Simulation summary

rutile O2Ti, [100]–[001] shear strain: +2.25% by PET-OMAD-S (machine-learned potential) → energy relative to the unstrained cell 1.883 meV/atom, shear stress 2.604 GPa
Se (P21/c), -1.5% biaxial strain in the (001) plane by r2SCAN+D3(BJ) → volume 30 Å³/atom; vs experiment: unstrained Se (P21/c): volume 30.13 Å³/atom (diffraction)
MoS5SeW2, 2D sheet, +1% uniaxial strain along the shortest lattice vector, other dimensions fixed by DFT (PBE) (remark: doubtful) → electron affinity 4.1 eV
AlAs3Ga5P3 (Cm) by DFT-LDA → hole mass (harmonic mean over directions) 0.154 m_e
Cl2Cu, 2D sheet, in-plane uniaxial ε = +1.5%, ⊥ shortest lattice translation by DFT (PBE) (remark: doubtful) → ionization energy 6.6 eV
awaruite (FeNi3) by DFT (PBEsol) → elastic constant C44 145.4 GPa, largest spin moment on one atom 2.828 μB; vs experiment: C44 124 GPa (298 K), ordered moment 2.75 μB (for Fe, neutron diffraction)
PbMgSeTe (R3m) by r2SCAN meta-GGA → theoretical band gap 0.8 eV
GeSSe (P3m1), -2.4% biaxial strain in the (0001) plane by SevenNet-l3i5+D3(BJ) (machine-learned potential) → volume 20 Å³/atom
GeSi7 (P-43m), -2.25% biaxial strain in the (001) plane by SCAN → energy relative to the unstrained cell 12.48 meV/atom, mean in-plane stress, positive in tension -4.433 GPa
BiTe (R-3m), -0.5% biaxial strain in the (0001) plane by DFT (PBE) → density of states within about 0.2 eV of the Fermi level 0.693 states/eV per atom, energy relative to the unstrained cell 0.456 meV/atom, mean in-plane stress, positive in tension -0.333 GPa
L10 FeNi (P4/mmm), under uniaxial strain of +3% in the [001] direction by EAM (force field) (remark: without LO-TO splitting) → top optical phonon 284 cm-1
PtPd (Fd-3m) by DFT (PBEsol) (remark: doubtful) → density of states within about 0.4 eV of the Fermi level 1.598 states/eV per atom